Computed values

DFT (r2SCAN) predicts that tetragonal Cs₂Ba₉Se₉ (space group I4/mmm, No. 139) has a cell volume per atom of 42.7 Å^3/atom.
DFT (r2SCAN) predicts that hexagonal Ac₂Pt₃Si (space group P6/mmm, No. 191) has a cell volume per atom of 24.2 Å^3/atom.
DFT (r2SCAN) gives orthorhombic NbNi₂ (space group Immm, No. 71) a cell volume per atom of 12.8 Å^3/atom.
DFT (r2SCAN) gives Tl3TaS4 (space group P63) a cell volume per atom of 34.5 Å^3/atom. Measurements on Tl3TaS4 (I-43m) find a volume of 28.20 Å³/atom (diffraction).
DFT (r2SCAN) gives HfNi2B2C (space group I4/mmm) a cell volume per atom of 9.9 Å^3/atom.
DFT (r2SCAN) predicts that tetragonal ThScAs (space group I4/mmm, No. 139) has a cell volume per atom of 24.1 Å^3/atom.
r2SCAN+U gives tetragonal K₁₁LiMn₄O₁₆ (space group I-42m, No. 121) a cell volume per atom of 16.7 Å^3/atom. In experiments on it, the volume is 16.95 Å³/atom (diffraction).
r2SCANh predicts that chalcopyrite zinc silicon arsenide (space group I-42d, No. 122) has a cell volume per atom of 21.4 Å^3/atom.
r2SCAN+rVV10 predicts that Ca2SCl2 (space group P-3m1) has a cell volume per atom of 25.4 Å^3/atom.
DFT (r2SCAN) gives hexagonal NaBeAs (space group P6₃/mmc, No. 194) a cell volume per atom of 18.7 Å^3/atom. In the lab, NaBeAs (P63/mmc) shows a volume of 18.85 Å³/atom (diffraction).
DFT (r2SCAN) predicts that orthorhombic GaAlS₂ (space group P2₁2₁2₁, No. 19) has a cell volume per atom of 22.8 Å^3/atom.
r2SCAN+rVV10 gives rhombohedral NaSnS₂ (space group R-3m, No. 166) a cell volume per atom of 21.6 Å^3/atom.
DFT (r2SCAN) gives cubic LuY₃ (space group Pm-3m, No. 221) a cell volume per atom of 32.1 Å^3/atom.
hybrid DFT (HSE06) gives tetragonal Ag₂SrSiSe₄ (space group I-42m, No. 121) a cell volume per atom of 25.4 Å^3/atom.
r2SCAN+rVV10 predicts that trigonal RbAu₃Se₂ (space group P-3m1, No. 164) has a cell volume per atom of 27.9 Å^3/atom. In the lab, it shows a volume of 28.17 Å³/atom (diffraction).
DFT (r2SCAN) predicts that orthorhombic YFe₄B₈ (space group Fmmm, No. 69) (treated as non-magnetic) has a cell volume per atom of 9.1 Å^3/atom.